Computed values

DFT-PBE run on ScSn2NbO6 (#38) finished: cell volume per atom = 14 Å^3/atom
DFT (LDA) run on In2GaN3 (#8) finished: calculated band gap = 0.2 eV
SCAN run on HfNb2TaSi4 (#25) finished: calculated band gap = 0.0 eV
DFT-PBEsol run on Pb2ZrGeO6 (#38), fixed Pb2ZrSnO6 cell finished: hole effective mass (harmonic mean over directions) = 0.663 m_e
DFT-PBE run on HAlO2 (#31), at a pressure of 10 GPa finished: unit-cell parameter a = 2.820 Å, lattice constant b = 4.165 Å, lattice constant c = 4.672 Å, mass density = 3.631 g/cm³, average nearest-neighbor distance = 1.352 Å; vs experiment: HAlO2 (Pmn21): a = 2.83 Å (single crystal, 295 K, single-crystal X-ray diffraction, on the paper's own axes); HAlO2 (δ, Pmn21) at ambient pressure: density 3.533 g/cm³
GW (G0W0@LDA) run on Na3ClI2 (#164), (0001)-plane biaxial strain: +3% finished: calculated band gap = 5.3 eV
DFT-PBEsol run on Sr3Hf2ZrO9 (#164) finished: E_f = -3.4 eV/atom
DFT (LDA) run on InTe (#194) finished: cell volume per atom = 36 Å^3/atom; vs experiment: InTe (Fm-3m): volume 29.22 Å³/atom (diffraction)
GW (G0W0@PBE) run on ZrO2 (#137) finished: calculated smallest direct gap = 5.689 eV; vs experiment: ZrO2 (tetragonal, P42/nmc): smallest direct gap 5.87 eV (film, nanostructure, 5 nm layers in Al2O3 nanolaminate, Al2O3 absorption subtracted, optical transmission and reflection)
PBE+D3(BJ) run on In2AlAs3 (#156) finished: cell volume per atom = 27 Å^3/atom
DFT-PBE run on HfPt5 (#216), at a pressure of 10 GPa finished: unit-cell parameter a = 7.302 Å, mass density = 19.69 g/cm³, average nearest-neighbor distance = 2.725 Å, mean first-shell distance at the Pt site = 2.773 Å
DFT-PBEsol run on Li2VSe2 (P-4m2) finished: E_f = -0.8 eV/atom
rev-vdW-DF2 run on PdBrCl (#9) finished: minimum first-shell coordination distance d_min of Pd = 2.340 Å, longest Pd–X distance (X = first-shell neighbor) = 2.441 Å
DFT (LDA) run on GeSi4C5 (P3m1) (remark: doubtful: it includes the strain energy of another functional's geometry) finished: E_f = -0.1 eV/atom
GW (G0W0@LDA) run on cubic SrTiO3, initial space group: Pm-3m finished: calculated band gap = 3.4 eV; vs experiment: band gap 3.3 eV (perovskite)
MACE-MPA-0 (machine-learned potential) run on Co3Cu (#12) finished: shear modulus (VRH average) = 88.25 GPa, Hill-averaged Young's modulus = 228.2 GPa, ν_H = 0.293, longitudinal sound velocity v_l (polycrystalline) = 5.818 km s⁻¹, transverse sound velocity v_t of the polycrystalline aggregate = 3.148 km s⁻¹, Debye temperature from elastic constants = 467.4 K